Relaxed structures from a DFT study of Bi on Zn's site in ZnS (F-43m)

They can include metastable forms and reference structures, such as a clean host or a free molecule. Learned potentials proposed many of the starting structures, and made any amorphous part.

A periodic cell (BiS64Zn63, charge +1), relaxed in r2SCAN:
128
Lattice="-10.7802 0 10.7802 0 10.7802 10.7802 -10.7802 10.7802 0" pbc="T T T"
Zn -2.768 2.766 0.042
Zn -5.384 5.383 0.014
Zn -7.998 7.998 0.017
Zn -5.4 2.703 2.701
Zn -8.081 5.386 2.699
Zn -2.702 5.401 2.702
Zn -5.382 8.08 2.699
Zn -2.788 0.032 2.787
Zn -0.039 2.772 2.775
Zn -10.762 8 2.779
Zn -8.012 10.745 2.765
S -4.042 4.042 4.043
S -6.738 6.737 4.041
S -9.436 9.427 4.044
S -12.132 12.124 4.049
Zn -5.389 0.016 5.39
Zn -8.078 2.702 5.379
Zn -2.701 2.703 5.399
Zn -10.764 5.384 5.394
Zn -5.39 5.392 5.39
Zn -0.015 5.385 5.386
Zn -13.477 8.079 5.404
Zn -8.081 8.08 5.397
Zn -2.7 8.08 5.381
Zn -10.781 10.778 5.403
Zn -5.388 10.765 5.391
Zn -8.084 13.472 5.401
S -6.737 4.041 6.737
S -9.432 6.738 6.739
S -4.041 6.737 6.739
S -12.128 9.428 6.738
S -6.74 9.43 6.74
S -14.818 12.127 6.741
S -9.433 12.124 6.739
S -12.128 14.819 6.742
Zn -7.991 0.03 7.991
Zn -10.736 2.766 8.009
Zn -0.02 7.996 7.997
Zn -2.761 10.74 8.017
Zn -5.38 2.702 8.078
Zn -13.473 5.397 8.086
Zn -8.078 5.401 8.078
Zn -2.699 5.385 8.08
Zn -16.154 8.078 8.082
Zn -10.779 8.088 8.088
Zn -5.398 8.08 8.08
Zn -13.472 10.78 8.088
Zn -8.088 10.779 8.088
Zn -10.781 13.472 8.088
Zn -5.398 13.471 8.086
Zn -8.08 16.15 8.081
S -9.428 4.047 9.431
S -12.126 6.735 9.433
S -6.738 6.738 9.433
S -14.821 9.428 9.431
S -9.433 9.43 9.434
S -4.045 9.425 9.437
S -17.51 12.123 9.427
S -12.126 12.124 9.433
S -6.738 12.123 9.434
S -14.818 14.818 9.431
S -9.432 14.82 9.433
S -12.127 17.517 9.433
Zn -8.003 2.772 10.739
Zn -10.779 5.403 10.78
Zn -5.393 5.385 10.765
Zn -2.782 7.997 10.759
Zn -13.472 8.088 10.78
Zn -8.088 8.088 10.78
Zn -16.156 10.778 10.778
Zn -10.78 10.78 10.78
Zn -5.404 10.778 10.782
Zn -13.472 13.472 10.779
Zn -8.088 13.473 10.781
Zn -10.78 16.161 10.78
Bi -10.771 21.521 10.788
S -12.128 4.047 12.131
S -14.82 6.738 12.127
S -9.431 6.734 12.128
S -17.515 9.426 12.123
S -12.126 9.43 12.127
S -6.737 9.428 12.13
S -14.821 12.123 12.126
S -9.432 12.124 12.127
S -4.049 12.124 12.133
S -17.491 14.842 12.142
S -12.127 14.82 12.127
S -6.741 14.819 12.129
S -14.856 17.476 12.145
S -9.433 17.519 12.126
S -20.038 12.312 12.3
S -12.338 20.019 12.333
Zn -8.084 5.398 13.475
Zn -10.78 8.087 13.472
Zn -5.403 8.079 13.478
Zn -13.472 10.778 13.472
Zn -8.088 10.78 13.472
Zn -16.158 13.472 13.476
Zn -10.779 13.472 13.472
Zn -13.478 16.151 13.479
S -12.127 6.738 14.821
S -14.82 9.429 14.82
S -9.43 9.427 14.822
S -17.491 12.132 14.848
S -12.125 12.123 14.821
S -6.74 12.126 14.819
S -20.198 14.842 14.849
S -14.823 14.813 14.828
S -9.431 14.819 14.819
S -17.515 17.508 14.824
S -12.143 17.476 14.858
S -14.856 20.189 14.858
Zn -8.081 8.079 16.155
Zn -10.777 10.777 16.155
Zn -13.474 13.47 16.161
Zn -16.169 16.166 16.17
S -12.122 9.425 17.514
S -14.842 12.13 17.497
S -9.426 12.123 17.51
S -17.512 14.813 17.515
S -12.138 14.838 17.496
S -20.194 17.475 17.482
S -14.821 17.506 17.517
S -17.48 20.188 17.482
S -20.005 20.017 20.002
S -12.288 12.296 20.051
S -14.843 14.838 20.202
S -17.48 17.475 20.195

A periodic cell (BiS64Zn63, charge -1), relaxed in r2SCAN:
128
Lattice="-10.7802 0 10.7802 0 10.7802 10.7802 -10.7802 10.7802 0" pbc="T T T"
Zn -5.374 5.354 0.02
Zn -7.992 8.023 0.033
Zn -2.712 2.733 0.054
Zn -2.692 5.389 2.701
Zn -5.393 8.087 2.692
Zn -10.745 8.006 2.839
Zn -13.541 10.825 2.84
S -4.048 4.034 4.044
S -6.747 6.733 4.037
S -9.407 9.442 4.053
S -12.109 12.15 4.063
Zn -10.769 5.342 5.434
Zn -5.399 5.39 5.387
Zn -8.091 8.088 5.391
Zn -2.697 8.074 5.385
Zn -16.181 10.775 5.41
Zn -10.779 10.774 5.388
Zn -5.39 10.773 5.393
Zn -13.474 13.47 5.393
Zn -10.775 16.155 5.387
S -6.742 4.035 6.739
S -9.43 6.73 6.745
S -4.048 6.723 6.742
S -12.125 9.42 6.74
S -6.744 9.421 6.737
S -14.821 12.12 6.745
S -9.424 12.114 6.743
S -12.12 14.795 6.733
Zn -18.778 10.813 8.049
Zn -10.735 2.731 8.096
Zn -13.474 5.377 8.1
Zn -8.086 5.389 8.094
Zn -0.049 8.037 8.08
Zn -10.779 8.081 8.09
Zn -5.421 8.063 8.089
Zn -2.727 10.737 8.084
Zn -13.473 10.771 8.087
Zn -8.08 10.774 8.092
Zn -16.174 13.467 8.092
Zn -10.772 13.464 8.09
Zn -5.38 13.463 8.086
Zn -13.494 16.11 8.071
S -12.123 6.73 9.441
S -6.748 6.722 9.444
S -14.819 9.421 9.438
S -9.43 9.423 9.441
S -4.113 9.424 9.42
S -17.51 12.139 9.449
S -12.123 12.114 9.439
S -6.734 12.119 9.443
S -14.833 14.795 9.443
S -9.417 14.804 9.437
S -12.123 17.398 9.405
S -9.409 4.049 9.454
Bi -0.402 10.185 10.487
Zn -2.576 8.171 10.653
Zn -10.776 5.384 10.79
Zn -13.472 8.08 10.785
Zn -8.082 8.081 10.791
Zn -16.176 10.773 10.781
Zn -10.777 10.773 10.785
Zn -5.404 10.765 10.8
Zn -18.839 13.502 10.842
Zn -13.472 13.466 10.788
Zn -8.084 13.461 10.783
Zn -10.776 16.129 10.789
Zn -16.148 16.183 10.798
S -14.821 6.73 12.133
S -9.429 6.733 12.139
S -17.516 9.437 12.146
S -12.122 9.423 12.134
S -6.736 9.415 12.149
S -14.821 12.113 12.134
S -9.429 12.111 12.137
S -12.129 14.805 12.146
S -6.748 14.807 12.142
S -17.472 14.853 12.146
S -14.8 17.521 12.076
S -9.447 17.522 12.129
S -12.115 4.046 12.155
S -4.04 12.11 12.15
S -20.107 12.256 12.215
S -12.458 19.891 12.604
Zn -10.774 8.08 13.485
Zn -18.873 10.842 13.466
Zn -13.473 10.774 13.481
Zn -8.085 10.762 13.485
Zn -21.498 13.483 13.481
Zn -16.166 13.475 13.488
Zn -10.784 13.463 13.482
Zn -5.398 13.464 13.483
Zn -18.85 16.167 13.486
Zn -13.495 16.196 13.456
Zn -8.1 16.172 13.47
Zn -16.128 18.832 13.458
S -12.126 6.727 14.824
S -14.824 9.42 14.823
S -9.425 9.418 14.836
S -17.491 12.122 14.847
S -12.121 12.113 14.833
S -6.742 12.117 14.83
S -14.806 14.819 14.826
S -9.429 14.808 14.825
S -17.499 17.513 14.825
S -20.193 14.839 14.85
S -12.128 17.426 14.904
S -14.875 20.186 14.894
Zn -10.776 10.765 16.179
Zn -18.855 13.472 16.171
Zn -13.475 13.468 16.179
Zn -8.088 13.467 16.173
Zn -16.164 16.159 16.172
Zn -18.858 18.839 16.183
Zn -13.474 18.843 16.176
S -12.134 9.415 17.499
S -14.837 12.116 17.501
S -9.425 12.117 17.532
S -17.507 14.811 17.527
S -12.126 14.806 17.536
S -20.212 17.47 17.491
S -14.817 17.496 17.533
S -17.483 20.187 17.502
Zn -18.861 16.168 18.86
Zn -16.168 18.847 18.874
S -19.873 19.919 19.928
S -12.298 12.313 20.062
S -14.829 14.815 20.226
S -17.465 17.45 20.222

A periodic cell (BiS64Zn63, charge -2, atomic moments summing to 0.7 μB), relaxed in r2SCAN:
128
Lattice="-10.7802 0 10.7802 0 10.7802 10.7802 -10.7802 10.7802 0" pbc="T T T"
Zn -10.742 8.221 2.601
Zn -5.394 2.712 2.694
Zn -2.909 0.151 2.903
S -4.05 4.057 4.049
S -6.742 6.744 4.04
S -9.416 9.465 4.066
S -12.124 12.172 4.054
Zn -8.098 2.717 5.394
Zn -2.696 2.709 5.391
Zn -5.393 5.412 5.392
Zn 0.001 5.38 5.379
Zn -8.096 8.102 5.386
Zn -10.795 10.786 5.382
Zn -5.512 0.06 5.51
S -6.74 4.062 6.738
S -9.435 6.749 6.738
S -4.041 6.744 6.742
S -12.145 9.437 6.726
S -6.738 9.433 6.737
S -9.433 12.128 6.737
S -12.128 14.812 6.731
S -14.831 12.158 6.756
Zn -8.093 0.078 8.09
Zn -10.812 2.743 8.094
Zn -5.399 2.716 8.094
Zn -8.088 5.418 8.086
Zn -10.792 8.1 8.071
Zn -5.389 8.102 8.094
Zn -13.489 10.781 8.076
Zn -8.084 10.784 8.082
Zn -10.779 13.472 8.082
Zn -13.481 16.146 8.082
Zn -10.777 18.822 8.083
S -9.425 4.081 9.424
S -12.134 6.748 9.428
S -6.74 6.747 9.434
S -14.836 9.441 9.436
S -9.434 9.434 9.434
S -4.066 9.464 9.414
S -12.132 12.122 9.429
S -6.738 12.128 9.432
S -17.52 12.169 9.444
S -14.832 14.812 9.435
S -9.427 14.805 9.425
S -12.134 17.447 9.409
Zn -13.432 2.702 10.739
Zn -2.613 8.215 10.743
Zn -8.098 2.74 10.812
Zn -16.159 5.381 10.777
Zn -10.782 5.399 10.781
Zn -13.483 8.092 10.775
Zn -8.072 8.099 10.791
Zn -16.206 10.784 10.782
Zn -10.781 10.784 10.78
Zn -5.383 10.786 10.792
Zn -13.48 13.477 10.783
Zn -8.083 13.472 10.777
Zn -16.189 16.153 10.788
Zn -10.78 16.153 10.779
Zn -8.082 18.821 10.773
Bi -11.151 20.618 11.148
S -12.135 4.068 12.135
S -14.829 6.748 12.131
S -9.429 6.749 12.134
S -17.547 9.434 12.126
S -12.13 9.435 12.129
S -6.726 9.438 12.145
S -14.831 12.123 12.127
S -9.431 12.122 12.131
S -20.167 12.224 12.126
S -4.058 12.175 12.121
S -17.513 14.837 12.146
S -12.135 14.81 12.133
S -6.732 14.813 12.125
S -9.407 17.445 12.129
S -14.861 17.468 12.079
S -12.966 19.749 12.952
Zn -10.741 2.699 13.431
Zn -18.923 10.841 13.433
Zn -13.477 5.402 13.476
Zn -16.191 8.107 13.463
Zn -10.777 8.092 13.482
Zn -13.48 10.788 13.478
Zn -8.078 10.782 13.486
Zn -16.171 13.485 13.484
Zn -10.786 13.477 13.477
Zn -8.081 16.148 13.478
Zn -18.859 16.177 13.49
Zn -13.474 16.22 13.471
Zn -16.107 18.866 13.476
S -12.132 6.748 14.829
S -14.823 9.429 14.821
S -9.436 9.44 14.834
S -17.509 12.124 14.823
S -12.127 12.123 14.829
S -6.758 12.159 14.829
S -20.213 14.827 14.827
S -14.818 14.832 14.818
S -9.436 14.813 14.828
S -17.512 17.523 14.825
S -12.079 17.471 14.854
S -15.024 20.247 15.022
Zn -13.476 18.867 16.102
Zn -13.466 8.107 16.189
Zn -16.171 10.791 16.17
Zn -10.784 10.783 16.203
Zn -18.861 13.472 16.157
Zn -13.484 13.485 16.171
Zn -16.171 16.171 16.17
Zn -10.787 16.159 16.182
Zn -18.863 18.863 16.177
S -12.126 9.433 17.545
S -14.823 12.124 17.508
S -9.446 12.169 17.517
S -17.515 14.81 17.514
S -12.146 14.841 17.508
S -20.208 17.478 17.489
S -14.825 17.525 17.508
S -17.57 20.215 17.568
Zn -13.433 10.842 18.921
Zn -16.158 13.472 18.86
Zn -18.86 16.163 18.859
Zn -13.491 16.179 18.856
Zn -16.177 18.865 18.86
S -20.024 20.076 20.024
S -12.128 12.229 20.163
S -14.827 14.829 20.211
S -17.487 17.478 20.204

A periodic cell (BiS64Zn63, atomic moments summing to 0.7 μB), relaxed in r2SCAN with forces of up to 0.13 eV/Å left:
128
Lattice="-10.7802 0 10.7802 0 10.7802 10.7802 -10.7802 10.7802 0" pbc="T T T"
Zn -5.348 5.346 0.011
Bi -10.416 10.344 0.35
Zn -5.393 2.696 2.699
Zn -8.083 5.385 2.697
Zn -2.697 5.395 2.7
Zn -5.382 8.082 2.698
Zn -2.801 0.033 2.776
Zn -0.046 2.778 2.753
Zn -8.02 10.774 2.758
S -4.041 4.04 4.047
S -6.736 6.734 4.043
S -12.134 12.123 4.047
S -9.434 9.424 4.05
Zn -8.08 2.696 5.387
Zn -10.768 5.346 5.431
Zn -5.388 5.39 5.392
Zn -8.081 8.081 5.396
Zn -2.691 8.08 5.389
Zn -16.168 10.782 5.394
Zn -10.782 10.774 5.397
Zn -5.356 10.765 5.423
Zn -13.478 13.478 5.399
Zn -8.077 13.464 5.397
Zn -10.783 16.155 5.388
S -6.733 4.039 6.739
S -9.428 6.734 6.742
S -4.04 6.733 6.74
S -12.127 9.425 6.741
S -6.735 9.423 6.744
S -14.817 12.122 6.742
S -9.433 12.117 6.74
S -12.127 14.815 6.745
Zn -8.004 0.033 7.98
Zn -0.022 8.004 7.984
Zn -8.079 5.395 8.083
Zn -10.779 8.081 8.089
Zn -5.391 8.08 8.088
Zn -13.472 10.775 8.088
Zn -8.083 10.777 8.089
Zn -16.16 13.478 8.081
Zn -10.777 13.47 8.088
Zn -5.377 13.462 8.088
Zn -8.067 16.145 8.082
Zn -13.475 16.168 8.085
S -9.433 4.053 9.42
S -12.126 6.73 9.433
S -6.734 6.731 9.438
S -14.819 9.424 9.433
S -9.43 9.426 9.436
S -4.047 9.428 9.431
S -17.511 12.123 9.425
S -12.124 12.12 9.435
S -6.736 12.12 9.437
S -14.815 14.815 9.432
S -9.431 14.815 9.435
S -12.124 17.518 9.436
Zn -8.025 2.778 10.731
Zn -10.777 5.391 10.783
Zn -2.798 8.004 10.757
Zn -13.47 8.081 10.781
Zn -8.084 8.082 10.783
Zn -16.162 10.774 10.778
Zn -10.777 10.777 10.783
Zn -5.391 10.775 10.785
Zn -13.472 13.47 10.783
Zn -8.083 13.471 10.782
Zn -16.172 16.155 10.776
Zn -10.777 16.162 10.783
S -12.139 4.052 12.127
S -14.818 6.734 12.131
S -9.428 6.729 12.132
S -17.51 9.424 12.125
S -12.123 9.426 12.13
S -6.735 9.424 12.132
S -14.819 12.118 12.127
S -9.429 12.12 12.131
S -4.051 12.131 12.131
S -17.491 14.832 12.143
S -12.124 14.814 12.129
S -6.736 14.815 12.134
S -9.431 17.511 12.129
S -14.86 17.46 12.153
S -19.993 12.396 12.346
S -12.449 19.941 12.409
Zn -10.776 8.082 13.477
Zn -13.47 10.776 13.477
Zn -8.082 10.776 13.478
Zn -16.163 13.465 13.482
Zn -10.777 13.47 13.477
Zn -13.477 16.146 13.492
Zn -18.861 16.168 13.478
Zn -16.18 18.852 13.483
Zn -10.783 18.776 13.565
S -12.122 6.73 14.826
S -14.815 9.423 14.825
S -9.427 9.424 14.825
S -12.123 12.12 14.824
S -6.734 12.122 14.825
S -20.197 14.832 14.85
S -14.818 14.799 14.835
S -9.426 14.814 14.823
S -17.509 17.495 14.83
S -17.469 12.12 14.871
S -12.135 17.443 14.889
S -14.857 20.181 14.867
Zn -10.774 10.775 16.169
Zn -13.471 13.463 16.182
Zn -16.164 16.153 16.175
Zn -13.475 18.847 16.185
Zn -18.857 18.851 16.16
S -12.128 9.428 17.514
S -14.808 12.113 17.531
S -9.428 12.131 17.509
S -17.505 14.798 17.521
S -12.125 14.8 17.531
S -20.186 17.46 17.481
S -14.815 17.492 17.523
S -17.474 20.18 17.484
Zn -13.451 10.798 18.889
Zn -10.794 13.459 18.881
Zn -13.47 16.154 18.869
Zn -16.153 18.845 18.863
S -19.928 19.939 19.891
S -12.161 12.172 20.18
S -14.809 14.801 20.213
S -17.45 17.442 20.203
Zn -13.46 13.459 21.545
Zn -18.773 18.774 21.556

A periodic cell (BiS64Zn63, charge +2, atomic moments summing to 0.7 μB), relaxed in r2SCAN:
128
Lattice="-10.7802 0 10.7802 0 10.7802 10.7802 -10.7802 10.7802 0" pbc="T T T"
Zn -5.394 5.395 0.015
Zn -2.793 2.793 0.057
Zn -7.995 7.995 0.064
Zn -5.405 2.704 2.706
Zn -8.074 5.374 2.706
Zn -2.705 5.404 2.706
Zn -5.374 8.073 2.706
Zn -2.785 0.059 2.786
Zn -0.058 2.791 2.792
Zn -10.716 7.994 2.787
Zn -7.987 10.716 2.794
S -4.04 4.037 4.042
S -6.738 6.735 4.043
S -9.431 9.431 4.057
S -12.125 12.125 4.054
Zn -5.39 0.01 5.391
Zn -8.074 2.704 5.375
Zn -2.705 2.704 5.407
Zn -10.765 5.395 5.386
Zn -5.39 5.388 5.391
Zn -0.013 5.392 5.393
Zn -13.475 8.09 5.41
Zn -8.074 8.073 5.407
Zn -2.704 8.072 5.376
Zn -10.78 10.781 5.421
Zn -5.393 10.762 5.388
Zn -8.087 13.478 5.415
S -6.739 4.037 6.741
S -9.436 6.736 6.742
S -4.04 6.735 6.74
S -12.127 9.431 6.743
S -6.739 9.433 6.742
S -14.821 12.12 6.74
S -9.431 12.126 6.743
S -12.122 14.818 6.74
Zn -7.995 0.059 7.996
Zn -10.722 2.793 7.988
Zn -0.062 7.995 7.997
Zn -2.793 10.719 7.987
Zn -5.374 2.704 8.076
Zn -13.476 5.415 8.085
Zn -8.074 5.404 8.077
Zn -2.705 5.373 8.076
Zn -16.151 8.089 8.086
Zn -10.778 8.091 8.091
Zn -5.404 8.072 8.077
Zn -13.47 10.783 8.091
Zn -8.09 10.778 8.092
Zn -10.783 13.47 8.091
Zn -5.413 13.477 8.086
Zn -8.088 16.152 8.087
S -9.434 4.05 9.435
S -12.128 6.739 9.433
S -6.739 6.736 9.439
S -14.819 9.431 9.434
S -9.433 9.431 9.435
S -4.054 9.431 9.433
S -17.507 12.125 9.436
S -12.126 12.124 9.435
S -6.74 12.127 9.432
S -14.821 14.818 9.439
S -9.432 14.817 9.433
S -12.128 17.503 9.434
Zn -7.989 2.791 10.724
Zn -2.784 7.995 10.719
Bi -10.783 0.021 10.779
Zn -10.78 5.42 10.781
Zn -5.388 5.391 10.769
Zn -13.47 8.091 10.783
Zn -8.089 8.091 10.779
Zn -16.141 10.781 10.781
Zn -10.78 10.78 10.781
Zn -5.419 10.781 10.78
Zn -13.469 13.47 10.778
Zn -8.091 13.47 10.783
Zn -10.78 16.142 10.781
S -12.126 4.05 12.127
S -14.819 6.737 12.125
S -9.431 6.739 12.129
S -17.504 9.431 12.13
S -12.126 9.431 12.128
S -6.74 9.43 12.129
S -14.818 12.127 12.13
S -9.433 12.124 12.127
S -4.051 12.126 12.126
S -17.495 14.844 12.15
S -12.127 14.817 12.129
S -6.739 14.818 12.125
S -14.839 17.5 12.146
S -9.432 17.503 12.129
S -20.049 12.28 12.294
S -12.266 20.063 12.273
Zn -8.084 5.415 13.477
Zn -10.782 8.091 13.471
Zn -5.408 8.088 13.475
Zn -13.469 10.778 13.471
Zn -8.09 10.782 13.471
Zn -16.146 13.478 13.474
Zn -10.778 13.47 13.47
Zn -13.474 16.152 13.472
S -12.122 6.736 14.822
S -14.819 9.433 14.822
S -9.432 9.43 14.82
S -12.129 12.127 14.82
S -6.738 12.12 14.822
S -17.495 12.151 14.846
S -20.192 14.845 14.846
S -14.824 14.826 14.826
S -9.436 14.818 14.822
S -17.514 17.517 14.827
S -12.148 17.5 14.84
S -14.84 20.195 14.84
Zn -10.78 10.781 16.141
Zn -13.474 13.477 16.148
Zn -8.086 8.088 16.152
Zn -16.17 16.173 16.171
S -12.128 9.432 17.507
S -14.848 12.146 17.493
S -9.435 12.126 17.509
S -17.515 14.826 17.517
S -12.146 14.848 17.493
S -20.196 17.501 17.502
S -14.825 17.516 17.516
S -17.501 20.195 17.502
S -12.293 12.286 20.047
S -20.07 20.064 20.074
S -14.848 14.848 20.194
S -17.501 17.5 20.194

A periodic cell (BiS27Zn26, charge -1), relaxed in r2SCAN:
54
Lattice="-8.0852 0 8.0852 0 8.0852 8.0852 -8.0852 8.0852 0" pbc="T T T"
Zn -5.466 5.538 0.14
Zn -2.726 0.132 2.722
Zn -5.358 2.719 2.724
Zn -8.052 5.363 2.769
S -6.719 6.775 4.049
S -4.009 4.101 4.053
S -9.417 9.49 4.059
Zn -5.283 0.157 5.245
Zn -8.133 2.754 5.449
Zn -2.64 2.797 5.412
Zn -5.353 5.471 5.397
Zn -8.071 8.123 5.39
S -6.716 4.115 6.723
S -9.436 6.773 6.716
S -12.081 9.492 6.714
S -6.726 9.465 6.737
S -4.01 6.796 6.756
S -9.371 12.222 6.766
Zn -5.401 2.738 8.035
Zn -10.782 2.801 8.049
Zn -8.081 5.449 8.079
Zn -2.76 5.402 8.113
Zn -10.746 8.136 8.076
Zn -5.38 8.134 8.102
Zn -8.063 10.804 8.098
Bi -7.719 15.39 8.191
S -9.422 4.11 9.441
S -6.732 6.776 9.447
S -14.773 9.483 9.408
S -9.423 9.477 9.438
S -4.032 9.497 9.426
S -12.166 12.091 9.43
S -12.043 6.803 9.464
S -6.731 12.075 9.492
S -9.722 14.61 9.768
Zn -8.102 2.693 10.698
Zn -5.381 5.411 10.784
Zn -10.725 5.467 10.805
Zn -13.458 8.137 10.768
Zn -8.069 8.143 10.795
Zn -10.78 10.819 10.81
S -14.818 12.051 12.027
S -6.752 9.518 12.141
S -12.083 14.861 12.062
S -9.416 6.815 12.162
S -12.115 9.459 12.15
S -9.454 12.129 12.183
Zn -8.049 5.399 13.346
Zn -13.44 10.847 13.484
Zn -10.838 13.495 13.486
Zn -10.712 8.223 13.555
S -14.312 14.505 14.241
S -9.464 9.599 14.857
S -12.159 12.179 14.883

A periodic cell (BiS27Zn26, charge -1), relaxed in r2SCAN with forces of up to 0.15 eV/Å left:
54
Lattice="-8.0852 0 8.0852 0 8.0852 8.0852 -8.0852 8.0852 0" pbc="T T T"
Zn -5.352 5.373 0.03
Zn -5.367 2.709 2.718
Zn -8.011 5.443 2.663
Zn -2.809 0.13 2.786
S -4.032 4.094 4.056
S -6.736 6.771 4.074
S -9.45 9.486 4.068
Zn -5.324 0.128 5.306
Zn -8.139 2.757 5.42
Zn -2.668 2.799 5.428
Zn -5.376 5.466 5.405
Zn -8.104 8.111 5.389
S -6.742 4.103 6.717
S -9.457 6.744 6.713
S -4.019 6.793 6.74
S -6.731 9.434 6.726
S -12.111 9.487 6.731
S -9.389 12.2 6.788
Zn -10.736 2.742 8.036
Zn -5.467 2.709 8.045
Zn -8.091 5.442 8.081
Zn -2.814 5.383 8.103
Zn -10.785 8.106 8.068
Zn -5.372 8.126 8.101
Zn -8.07 10.765 8.089
Bi -7.925 15.314 8.311
S -9.455 4.104 9.432
S -12.112 6.759 9.424
S -6.728 6.764 9.44
S -9.435 9.434 9.428
S -14.862 9.467 9.405
S -4.028 9.496 9.421
S -12.206 12.043 9.426
S -6.705 12.055 9.437
S -9.937 14.517 9.885
Zn -8.132 2.712 10.718
Zn -13.527 8.107 10.729
Zn -5.395 5.383 10.777
Zn -10.771 5.468 10.796
Zn -8.068 8.127 10.795
Zn -10.784 10.796 10.797
S -12.131 9.396 12.103
S -6.747 9.493 12.144
S -14.83 12.048 12.061
S -9.405 12.123 12.101
S -12.159 14.823 12.127
S -9.423 6.788 12.15
Zn -8.061 5.383 13.37
Zn -13.445 10.775 13.448
Zn -10.791 13.455 13.428
Zn -10.711 8.212 13.54
S -14.408 14.54 14.401
S -9.417 9.551 14.824
S -12.111 12.098 14.808

A periodic cell (BiS27Zn26, charge +2, net moment 1 μB), relaxed in HSE06:
54
Lattice="-8.0852 0 8.0852 0 8.0852 8.0852 -8.0852 8.0852 0" pbc="T T T"
Zn -2.784 2.785 0.064
Zn -5.323 5.323 0.069
Zn -5.381 2.695 2.7
Zn -2.699 5.381 2.7
Zn -2.771 0.06 2.773
Zn -0.065 2.781 2.782
Zn -8.014 5.323 2.762
Zn -5.313 8.011 2.773
S -4.04 4.033 4.044
S -6.737 6.734 4.058
S -9.426 9.423 4.052
Zn -5.313 0.062 5.315
Zn -8.017 2.783 5.302
Zn -0.068 5.321 5.323
Zn -2.776 8.011 5.308
Zn -2.7 2.695 5.387
Zn -10.765 5.413 5.405
Zn -5.382 5.381 5.387
Zn -8.085 8.087 5.413
Zn -5.411 10.769 5.409
S -6.741 4.045 6.744
S -9.429 6.736 6.742
S -4.052 6.735 6.742
S -12.119 9.423 6.745
S -6.739 9.425 6.741
S -9.429 12.109 6.742
Zn -5.304 2.781 8.023
Zn -2.762 5.32 8.019
Bi -8.09 0.042 8.081
Zn -8.085 5.415 8.085
Zn -10.758 8.088 8.085
Zn -5.411 8.088 8.086
Zn -8.085 10.76 8.086
S -9.427 4.045 9.428
S -12.114 6.734 9.432
S -6.739 6.737 9.43
S -9.429 9.426 9.432
S -4.046 9.422 9.427
S -6.737 12.108 9.433
S -12.119 12.133 9.459
S -14.67 9.575 9.587
S -9.551 14.695 9.555
Zn -5.405 5.412 10.765
Zn -8.084 8.088 10.758
Zn -10.761 10.77 10.761
S -9.429 6.735 12.116
S -6.741 9.423 12.12
S -12.129 9.457 12.126
S -14.798 12.134 12.138
S -9.455 12.135 12.119
S -12.128 14.796 12.13
S -9.592 9.585 14.662
S -14.702 14.696 14.704
S -12.138 12.136 14.797

A periodic cell (BiS27Zn26, charge +1), relaxed in HSE06 with forces of up to 0.14 eV/Å left:
54
Lattice="-8.0852 0 8.0852 0 8.0852 8.0852 -8.0852 8.0852 0" pbc="T T T"
Zn -2.732 2.738 0.046
Zn -5.39 2.724 2.68
Zn -0.045 2.749 2.74
Zn -5.337 8.051 2.734
Zn -2.774 0.051 2.771
Zn -8.07 5.33 2.756
S -4.038 4.049 4.035
S -6.742 6.737 4.035
S -9.433 9.434 4.048
Zn -5.296 0.052 5.293
Zn -8.022 2.739 5.337
Zn -2.727 8.039 5.343
Zn -2.686 2.721 5.385
Zn -10.762 5.387 5.394
Zn -5.383 5.402 5.375
Zn -8.085 8.09 5.394
Zn -5.388 10.76 5.391
S -6.728 4.053 6.729
S -9.426 6.732 6.731
S -4.041 6.733 6.74
S -12.107 9.434 6.723
S -6.737 9.426 6.736
S -9.419 12.141 6.738
Zn -5.328 2.752 8.025
Zn -13.397 5.327 8.086
Zn -2.763 5.326 8.061
Zn -8.079 5.406 8.078
Zn -10.763 8.089 8.072
Zn -5.397 8.088 8.082
Zn -8.081 10.779 8.077
Bi -8.052 16.058 8.097
S -9.427 4.051 9.428
S -12.121 6.735 9.414
S -6.729 6.73 9.427
S -9.421 9.425 9.421
S -4.051 9.434 9.433
S -12.13 12.098 9.448
S -6.741 12.145 9.415
S -14.676 9.592 9.562
S -9.661 14.64 9.648
Zn -10.782 5.4 10.774
Zn -5.394 5.388 10.764
Zn -8.074 8.087 10.759
Zn -10.765 10.761 10.769
S -9.416 6.731 12.115
S -12.113 9.422 12.128
S -6.722 9.433 12.104
S -14.794 12.096 12.11
S -9.439 12.093 12.139
S -12.117 14.778 12.121
Zn -8.095 5.325 13.394
S -14.586 14.636 14.576
S -9.537 9.555 14.702
S -12.101 12.091 14.799

A periodic cell (BiS27Zn26, net moment 1 μB), relaxed in HSE06:
54
Lattice="-8.0852 0 8.0852 0 8.0852 8.0852 -8.0852 8.0852 0" pbc="T T T"
Bi -7.717 7.592 0.338
Zn -2.803 0.084 2.734
S -4.054 4.076 4.01
S -6.758 6.762 4.019
S -9.452 9.458 4.024
Zn -5.328 0.085 5.26
Zn -2.7 2.75 5.362
Zn -5.4 5.432 5.357
Zn -8.102 8.11 5.372
S -6.747 4.076 6.693
S -9.444 6.747 6.705
S -4.053 6.76 6.71
S -6.749 9.443 6.715
S -12.123 9.459 6.696
S -9.432 12.169 6.718
Zn -5.367 2.774 7.999
Zn -2.788 5.361 8.041
Zn -10.778 8.11 8.047
Zn -8.092 5.415 8.057
Zn -5.401 8.104 8.065
Zn -8.095 10.796 8.056
S -9.454 4.075 9.402
S -6.742 6.745 9.409
S -12.129 6.76 9.391
S -9.436 9.444 9.401
S -4.068 9.47 9.402
S -12.145 12.103 9.424
S -6.757 12.158 9.391
S -14.659 9.658 9.57
S -9.759 14.6 9.698
Zn -10.79 5.431 10.749
Zn -5.403 5.393 10.749
Zn -8.086 8.104 10.75
Zn -5.409 10.828 10.74
Zn -8.147 2.77 10.779
Zn -13.429 8.097 10.804
Zn -10.784 10.78 10.77
Zn -8.099 13.423 10.838
S -9.439 6.76 12.099
S -12.093 9.422 12.142
S -6.747 9.47 12.082
S -14.812 12.1 12.09
S -12.135 14.8 12.097
S -9.44 12.077 12.152
Zn -8.108 5.361 13.363
Zn -10.785 13.471 13.449
Zn -10.732 8.127 13.503
Zn -13.466 10.778 13.452
Zn -8.103 10.76 13.494
S -14.529 14.596 14.473
S -9.406 9.44 14.829
S -12.081 12.074 14.794
Zn -10.74 10.759 16.131
Zn -13.392 13.419 16.135
